1. tetragonal LaCo₂B₂ in I4/mmm, No. 139, -0.8% biaxial strain in the (001) plane: LDA calculated band gap 0.00 eV [experiment: unstrained LaCo2B2 (I4/mmm): band gap = 0 eV (metallic, no gap)]
2. cadmium chloride, freestanding sheet, +3% uniaxial strain in its plane, at right angles to a shortest lattice vector: PBE CBM depth below vacuum 4.22 eV